First-principles data

Mo9O23F8 [Cm] was studied in r²SCAN+U+rVV10, where its volume equals 13.3 Å³ per atom.
Within r2SCAN, AlSi2B4O5N4(OH) [P-1] is found to have a volume of 10.1 Å³ per atom.
Within vdW-DF-cx, Pd8Au7In3 [Cmmm] is found to have a volume of 16.4 Å³ per atom.
LuTi6C3O6 [P-31m] was studied in r2SCAN, where its volume equals 11.3 Å³ per atom.
Within r2SCAN, Lu3HfV4O12 [P21/m] is found to have a volume of 10.9 Å³ per atom.
Within r²SCAN+U, LaMoO5 [P-1] is found to have a volume of 14.0 Å³ per atom.
AgAsO3 [Pn-3] (spin polarisation off) was studied in r2SCAN, where its volume equals 11.4 Å³ per atom. In experiments on AgAsO3 (Pca21), the volume is 13.57 Å³/atom (diffraction).
Within r2SCAN, RuRh3 [Pm-3m] is found to have a volume of 13.7 Å³ per atom.
Within PBEsol, GaThO [R-3m] is found to have a volume of 19.5 Å³ per atom.
Within r2SCAN, SrCu2Si [Pmmn] is found to have a volume of 19.4 Å³ per atom.
LiBiO3 [C2/m] was studied in HSE06, where its volume equals 12.8 Å³ per atom.
Within r²SCAN+D4, mercury(II) iodide nitrate (Hg(NO3)I) [Pnma] is found to have a volume of 20.5 Å³ per atom.
BaSrC4 [C2] was studied in r2SCAN, where its volume equals 21.2 Å³ per atom.
Sm2MnRhO6 [P21/c] was studied in r2SCAN, where its volume equals 11.8 Å³ per atom.
Within r2SCAN, Al3UMo4O20 [P-1] is found to have a volume of 15.0 Å³ per atom.
ScIn3P4 [P63mc] was studied in r²SCAN+rVV10, where its volume equals 25.7 Å³ per atom.